Simulation summary

K (potassium) [Fm3̄m, #225] was studied in DFT (PBEsol), where its volume equals 71 Å³/atom. Experiment gives K (Im-3m) a volume of 72.23 Å³/atom (78 K, diffraction). ScIn₃N₄ [P3m1, #156] was studied in MS2, where its volume equals 15 Å³/atom.